With rev-vdW-DF2+U, we obtain for Ni₃SO₆ (R3) (remark: not the ground state) a maximum local spin moment of 1.750 μB.
Calculations on Ca₂MnIn₈ (P4/mmm) with DFT-PBE yield a maximum local spin moment of 3.270 μB.
Calculations on CdCl2-type NiCl₂ with rev-vdW-DF2 yield a maximum local spin moment of 1.412 μB. Experimentally, it has an ordered moment of 2.11 μB (for Ni).
With PBE0, we obtain for LiMnNbO₄ (P4₃22) a maximum local spin moment of 4.558 μB.
Calculations on Mn4Co8Ga3Si (R-3m) with DFT-PBE yield a maximum local spin moment of 2.780 μB.
Calculations on M6C-type W₃Fe₃C with DFT-PBE yield a maximum local spin moment of 0.830 μB.
Calculations on SrCo₃O₄ (Pm-3m) with LDA+U yield a maximum local spin moment of 2.533 μB.
Calculations on Sn₅ZrMn₄O₁₅ (Cmm2) with PBE+U yield a maximum local spin moment of 3.930 μB.
With DFT-r2SCAN, we obtain for Cs₂TlVO₄ (P2₁/m) a maximum local spin moment of 0.000 μB.
Calculations on FeCr2PtO6 (Cmmm) with DFT-r2SCAN yield a maximum local spin moment of 4.110 μB.
Calculations on Rb₂AgCrF₆ (Fm-3m) with PBE+U yield a maximum local spin moment of 2.930 μB.
With PBE+U, we obtain for EuLaNiGa₇ (P4mm) a maximum local spin moment of 6.720 μB.